First-principles data

HISS gives zinc scandium sulfide (ZnSc₂S₄) (space group Fd3̄m) (single point on the r2SCAN geometry) a computed energy gap of 2.07 eV. As measured, it has a band gap of 2.1 eV (spinel). HSEsol predicts that nickelous carbonate (NiCO₃) (space group R3̄c) has a computed energy gap of 5.25 eV. HSE06 predicts that inverse spinel NiFe2O4 (space group Imma) has a computed energy gap of 2.59 eV. G0W0 from HSE06 predicts that barium tin sulfide (BaSnS₂) (space group P2₁/c) (using the r2SCAN-rVV10 relaxed structure) has a computed energy gap of 2.92 eV. Measurements on it find a band gap of 2.4 eV (monoclinic). CAM-B3LYP gives Na6Si3OS8 (space group P21/c) (on the r2SCAN structure) a computed energy gap of 7.43 eV. When Na6Si3OS8 (monoclinic) is measured, the band gap is 3.57 eV. r2SCAN predicts that magnesium chromite (MgCr₂O₄) (space group Fd3̄m) has a computed energy gap of 2.79 eV. Experiment gives MgCr2O4 (Fd-3m) a band gap of 3.47 eV (nanostructure, UV-vis absorbance). r²SCAN+rVV10 predicts that akimotoite (magnesium metasilicate) has a computed energy gap of 7.12 eV. In the lab, MgSiO3 (enstatite, Pbca) shows a band gap of 8.8 eV (300 K, normal-incidence specular reflectance). HSE06 with spin-orbit coupling predicts that thorium oxide selenide (ThOSe) (space group P4/nmm) (single point on the r2SCAN geometry) has a computed energy gap of 1.36 eV. Experimentally, ThOSe (P4/nmm) has a band gap of 1.65 eV (single crystal, single-crystal optical absorption). r²SCAN0 predicts that KYbSiS₄ (space group P2₁) has a computed energy gap of 3.79 eV. In the lab, KYbSiS4 (monoclinic) shows a band gap of 2.34 eV (single crystal). B3LYP predicts that diphosphorus pentaselenide (P₂Se₅) (space group P2₁/c) (remark: it relaxed far from the starting structure) has a computed energy gap of 2.96 eV. B3LYP gives hexagonal perovskite Ba₅Ta₄O₁₅ a computed energy gap of 4.96 eV. When Ba5Ta4O15 (P-3m1) is measured, the band gap is 3.98 eV (powder, UV-vis diffuse reflectance). r²SCAN0 gives Ba3MgTa2O9 (space group P-3m1) a computed energy gap of 6.06 eV. HSEsol predicts that ytterbium hexaboride (YbB₆) (space group Pm3̄m) has a computed energy gap of 0.00 eV. In the lab, it shows a band gap of 0.32 eV (cubic hexaboride (CsCl-type arrangement), single crystal, 30 K, ARPES with K-dosing and non-parabolic dispersion fits). HSE06+D3 predicts that double perovskite Ba₂EuSbO₆ has a computed energy gap of 3.72 eV. r²SCANh gives sodium β-alumina (NaAl₁₁O₁₇) (space group P6₃/mmc) a computed energy gap of 6.37 eV. Experimentally, it has a band gap of 6.0 eV (β-alumina). HSE06 predicts that bismuth tetrathiophosphate (BiPS₄) (space group Ibca) (using the r2SCAN-rVV10 relaxed structure) has a computed energy gap of 2.29 eV. r2SCAN predicts that Li₂SO₄·H₂O (space group P2₁) has a computed energy gap of 6.47 eV. HISS gives chalcopyrite copper indium ditelluride (using the r2SCAN-rVV10 relaxed structure) a computed energy gap of 1.36 eV. When CuInTe2 (I-42d) is measured, the band gap is 1.06 eV. B3LYP predicts that chalcopyrite AgInS2 (space group I-42d) (on the r2SCAN structure) has a computed energy gap of 1.72 eV. When it is measured, the band gap is 1.9 eV (chalcopyrite, 298 K, low-temperature form). SCAN gives CaCl2-type calcium dibromide (space group Pnnm) a computed energy gap of 5.17 eV. HSE06, corrected for spin-orbit coupling gives LaPdBi (space group F-43m) a computed energy gap of 0.23 eV. As measured, LaPdBi (F-43m) has a band gap of 0.05 eV (polycrystal, Arrhenius slope of high-temperature resistivity). PBEsol with ACBN0's U's gives Na₃MoO₄Cl (space group P4/nmm) (single point on the r2SCAN geometry) a computed energy gap of 4.74 eV. DD-RSH-CAM with spin-orbit coupling gives BaGa4Se7 (space group Pc) (on the r2SCAN+rVV10 structure) a computed energy gap of 3.00 eV. Measurements on BaGa4Se7 (Pc) find a band gap of 2.91 eV (80 K). QSGW predicts that vacancy-ordered double perovskite cesium hexaiodotellurate(IV) (using the r2SCAN-rVV10 relaxed structure) has a computed energy gap of 2.59 eV. As measured, it has a band gap of 1.5 eV (powder, 300 K, UV-vis absorption).